Calculated properties

[r²SCAN+D3] LiCu₃TiS₄ (No. 215): V/N = 17.8 Å3/atom
[vdW-DF-cx] OsO₄ (osmium tetroxide) (No. 15): V/N = 17.9 Å3/atom [experiment: OsO4 (C2): volume = 16.43 Å³/atom (diffraction)]